Simulation summary

HSE gives B5NAs4 (Imm2) a theoretical min. direct gap of 1.250 eV and a hole effective mass (harmonic mean over directions) of 0.242 m_0.

r²SCAN gives Cs3RbAu2P2 (Pm, monoclinic) (biaxially strained by +1.5% in the (001) plane) a unit-cell parameter a of 6.594 Å, a unit-cell parameter b of 6.746 Å, a unit-cell parameter c of 6.640 Å, a density of 5.625 g/cm3, an average nearest-neighbor distance of 3.006 Å and a shortest P–neighbor distance in the first coordination shell of 2.400 Å.

HSE03+SOC predicts that zirconium triselenide (P21/m, monoclinic) has a theoretical min. direct gap of 1.110 eV.

r²SCAN+D3(BJ) gives Mo3S4SeTe (Cm, monoclinic) (under 4 GPa) (remark: without LO-TO splitting) a maximum zone-center phonon frequency (no LO-TO splitting) of 451 cm-1.

HSE predicts that SnSi3 (Pmm2) has a theoretical band gap E_g of 0.18 eV.

HSE predicts that Cd2YPO6 (R-3, rhombohedral) has a theoretical min. direct gap of 3.616 eV.

sX-LDA predicts that In2Al4P3Sb3 (P3m1, trigonal) has a theoretical min. direct gap of 0.631 eV.

GGA-PBEsol predicts that Mg2CdZn2O5 (R-3m, rhombohedral) has a static relative permittivity of 18.1.

As measured, unstrained TaRh3 (Pm-3m) has a volume of 14.38 Å³/atom (diffraction). LDA predicts that L12 TaRh3 (Pm-3m, cubic) (-3.6% uniaxial deformation along [110]) has an atomic volume of 13.7 A^3/atom.

LDA gives HfZrBi (I4/mmm) a D(E) averaged from about 0.2 eV below to about 0.2 eV above E_F of 0.808 states/eV per atom.

LDA predicts that V2MoCr (Fm-3m, cubic) (+1.5% uniaxial deformation along [110]) has a D(E) averaged from about 0.2 eV below to about 0.2 eV above E_F of 0.731 states/eV per atom, an average electron speed at the Fermi level of 5.745 10⁵ m/s, a strain energy per atom of 1.540 meV atom⁻¹ and a σ (uniaxial, tension positive) of 2.381 GPa.

GGA-PBEsol predicts that KCdSbI5Br (P1, triclinic) has a Debye temperature from elastic constants of 93.70 K.

LDA+SOC gives TiPd2 (I4/mmm) (-3% uniaxial strain along [001]) a D(E) averaged from about 0.2 eV below to about 0.2 eV above E_F of 0.718 states/eV per atom and an average electron speed at the Fermi level of 3.097 10⁵ m/s.

r²SCAN predicts that CaBiAsO6 (P312, trigonal) has a static relative permittivity of 11.3.

PET-OMat-S (machine-learned potential) gives Mo2RhNi (I4/mmm, tetragonal) a heat of formation of -0.07 eV/atom.

PET-OMat-S (machine-learned potential) gives Mg3Zn4Se7 (R3, rhombohedral) a bulk modulus B of 51 GPa.

PET-MAD-S 1.6+D3(BJ) (machine-learned potential) gives Zn2SSe (P3m1, trigonal) (under 2 GPa) a lattice thermal conductivity (κ_xx + κ_yy + κ_zz)/3 at 300 K of 19.66 W m-1 K-1, a κ_lat ⊥ c at 300 K of 20.82 W m-1 K-1, a c-axis component of the lattice thermal conductivity tensor at 300 K of 17.34 W m-1 K-1 and a lattice thermal conductivity (κ_xx + κ_yy + κ_zz)/3 at 300 K with one isotope per element of 20.64 W m-1 K-1.

HSE gives SrVNO2 (P4mm) (remark: doubtful) an electron band mass of 0.68 m_0.

GGA-PBEsol gives AgHg2BSe4 (I-4) a C44 of 23.73 GPa, a Poisson's ratio from the Hill-averaged bulk and shear moduli of 0.367, a longitudinal wave velocity of the polycrystalline aggregate of 3.453 km s⁻¹, a transverse elastic wave velocity in the polycrystal of 1.581 km s⁻¹ and a Debye temperature from elastic constants of 185.3 K.

r²SCAN gives YScIn (P4/nmm, tetragonal) a ρλ figure of merit for c-axis transport of 37.57 10⁻¹⁶ Ω m².

r²SCAN+D3(BJ) predicts that palladium(IV) oxide (P63mc, hexagonal) (biaxially strained by +1% in the (0001) plane) (remark: without LO-TO splitting) has a maximum zone-center phonon frequency (no LO-TO splitting) of 600 cm-1.

MACE-MPA-0 (machine-learned potential) gives TiNiGa (P-62m, hexagonal) (biaxially strained by +0.5% in the (10-10) plane) (remark: without LO-TO splitting) a maximum zone-center phonon frequency (no LO-TO splitting) of 240 cm-1.

LDA predicts that Nb5Pb3 (Cmmm, orthorhombic) has a D(E) averaged from about 0.2 eV below to about 0.2 eV above E_F of 0.722 states/eV per atom.

In experiments on unstrained AlP (F-43m), the static permittivity is 9.8 (compilation). GGA-PBEsol predicts that aluminum monophosphide (P42/mnm, tetragonal) (biaxially strained by -3% in the (100) plane) has a static relative permittivity of 10.7.